Computed values

BaPb4Zr5O15 (space group Cm) was studied in r²SCAN, where its net spin moment equals 0.00 μB per atom.
The (20-1) face of HfZr4N (space group C2/c) (slab: large) was studied in the study of adsorption in BEEF-vdW (on RPBE's structures), where its Bayesian error estimate for the CO adsorption energy (BEEF-vdW) equals 0.32 eV.
The (201) face of CsGaP (space group C2/m) was studied in r²SCAN+rVV10, where its workfunction equals 1.96 eV.
Within r²SCAN, a P interstitial defect (P_i) in Ti4AlC3 (space group P6_3/mmc) is found to have a binding energy of a single interstitial P atom of 0.27 eV, a relaxation volume Ω_rel of an interstitial phosphorus atom of 2.7 Å³ and a change in total magnetic moment of the cell on adding one P atom of 0.00 μB.
Within r²SCAN+rVV10, the (0001) face of Sc4C (space group P-3m1) is found to have a surface energy γ of 1.13 J m⁻².
Y5Al3C4 (space group P4/mbm) was studied in r²SCAN, where its ρ_calc equals 4.56 g/cm3, its decomposition energy ΔEd (compound minus competing phases) equals 10 meV per atom, its cohesive energy Ec equals 5.67 eV per atom and its N(EF) equals 0.35 per eV per atom.
Within r²SCAN, the (11-20) face of Sc3Ir2In3 (space group P-62m) is found to have a surface energy γ of 1.41 J m⁻².
Within r²SCAN, orthorhombic Y2Mo3O12 (space group Pbcn) is found to have a volume per atom of 20.9 Å³ per atom. In experiments on Y2Mo3O12 (P-421m), the volume is 16.54 Å³/atom (293 K, diffraction).
The (1-10) face of LiAg23S8F8 (space group P1) was studied in r²SCAN, where its surface energy γ equals 0.37 J m⁻².
orthorhombic BaF2 (space group Pnma) was studied in r²SCAN+rVV10, where its ρ_calc equals 5.54 g/cm3, its decomposition energy ΔEd (compound minus competing phases) equals -831 meV per atom and its cohesive energy Ec equals 5.55 eV per atom. In the lab, it shows a density of 5.409 g/cm³ (orthorhombic). In the lab, BaF2 (Fm-3m) shows a cohesive energy of 5.31 eV per atom (heats of formation).
The (010) face of Y2Ni2In (space group Cmmm) was studied in the study of adsorption in HSE06 (starting from r²SCAN's structures), where its HSE06 adsorption energy of OH equals -1.78 eV, its HSE06 ΔE_ads(Cl) equals -2.56 eV and its HSE06 adsorption energy difference E_ads(Cl) − E_ads(OH) equals -0.781 eV.
Within r²SCAN, Ag2BeSnTe4 (space group I-4) is found to have a formation enthalpy of -0.24 eV per atom.